- BaLaZnNbO6 (P1), -3% uniaxial strain along [001]: HSE calculated minimum vertical band gap 4.869 eV
- In8Pb3 (C2/m): PET-OMAD-S (machine-learned potential) (remark: doubtful: it relaxed to a cell whose proportions differ from the given one's by over 8%) E_form 0.01 eV atom⁻¹
- tetragonal Ca₂TiO₄ (P4₁22): HSE mass per unit volume 3.361 g/cm³, mean nearest-neighbor separation 2.036 Å, a-axis length 6.565 Å, c 8.803 Å, mean radius of the first coordination shell around the calcium site 2.304 Å
- LiCaLuF6 (P3), +1.6% uniaxial strain along [1-100]: HSE calculated band gap Eg 10.20 eV
- T′-La438: WC average DOS within approximately ±0.4 eV of the Fermi level 0.487 states/eV per atom
- Y2Ge3Si2 (C2/m): r²SCAN Debye temperature from elastic constants 322.9 K
- rhombohedral RuCo₃GeSi₃ (R3), -3% (0001) biaxial strain: GGA-PBEsol a-axis length 6.162 Å, c 8.140 Å, mass per unit volume 8.092 g/cm³, mean nearest-neighbor separation 2.301 Å, shortest Co–X distance (X in the first shell) 2.286 Å, longest Co bond length in the first coordination shell 2.896 Å
- RaCaScBiO6 (F-43m): HSE (remark: doubtful) hole conductivity effective mass (directional harmonic mean) 1.206 m0
- orthorhombic Ru₄NiCu₃Al₈ (Amm2), -0.5% (010) biaxial strain: WC average DOS within approximately ±0.4 eV of the Fermi level 0.353 states/eV per atom
- hexagonal Zr₄ZnC₂Bi (P6̄m2), +2% (101̄0) biaxial strain: r²SCAN average DOS within approximately ±0.2 eV of the Fermi level 0.530 states/eV per atom, elastic strain energy 8.812 meV per atom, avg. in-plane stress (+ = tension) 3.910 GPa
- monoclinic BaSnCuSe₃ (P2₁/m), +1% (010) biaxial strain: HSE calculated band gap Eg 0.00 eV
- monoclinic CuInI₄ (C2/m), at 4 GPa: HSE calculated band gap Eg 0.38 eV
- rhombohedral barium chromate(V) (R3̄m), +1.5% (101̄0) biaxial strain: HSE net magnetic moment μ 0.15 Bohr magnetons per atom
- tetragonal FePtAuCu (I4̄m2): MACE-MPA-0 (machine-learned potential) isotropic shear modulus μ (Hill approximation) 57.67 GPa, Hill Young's modulus EH 155.7 GPa, c11 238.6 GPa, c12 135.0 GPa, c13 153.5 GPa, c33 197.3 GPa
- trigonal Sc₃ZrIn₂C₂ (P3̄m1): GGA-PBEsol average DOS within approximately ±0.4 eV of the Fermi level 0.596 states/eV per atom
- Zr2Al3 (Fdd2), -3% biaxial strain in the (001) plane, other dimensions held: MS-B86bl reflectance R at λ = 589 nm 51.35 %, RI at 589 nm 3.571, extinction coefficient k at 589 nm 2.910, RI at 193 nm 1.655, extinction coefficient k at 193 nm 2.734
- C5BCl2MnO5 (Fdd2), at 1 GPa: r²SCAN+D3(BJ) calculated minimum vertical band gap 4.033 eV
- orthorhombic Ta₂OsIr₂NiZn₂ (C222), at 15 GPa: GGA-PBEsol average DOS within approximately ±0.4 eV of the Fermi level 0.398 states/eV per atom
- trigonal Cd₂Zn₄Se₃Te₃ (P3m1): DFT-LDA V/N 26.7 A^3/atom
- monoclinic Ag₃P₁₁ (Cm), +2% (100) biaxial strain: MN15-L onset energy of strong light absorption (abs. coeff. 10/μm) 2.180 eV, reflectance R at λ = 589 nm 34.30 %, RI at 589 nm 3.782, extinction coefficient k at 589 nm 0.398, RI at 193 nm 1.944, extinction coefficient k at 193 nm 2.142
- tetragonal Ca₂SnPbAsP (P4mm), +3% biaxial strain in (001), no Poisson relaxation: r²SCAN average DOS within approximately ±0.2 eV of the Fermi level 0.246 states/eV per atom, elastic strain energy 17.75 meV per atom, avg. in-plane stress (+ = tension) 3.196 GPa
- Zr2GeC MAX phase (P63/mmc): GGA-PBEsol K0 155 GPa
- sanmartinite (zinc tungstate), +1% (010) biaxial strain: HSE a-axis length 4.752 Å, unit-cell edge length b 5.685 Å, c 4.979 Å, mass per unit volume 7.735 g/cm³, mean nearest-neighbor separation 1.874 Å, shortest O–X distance (X in the first shell) 1.788 Å [measured: ZnWO4 (wolframite, P2/c): a = 4.68, b = 5.712, c = 4.933 Å (powder x-ray diffraction, on the paper's own axes); unstrained ZnWO4 (P2/c): density 7.87 g/cm³]
- HfMnIrSn (F-43m): HSE calculated band gap Eg 1.29 eV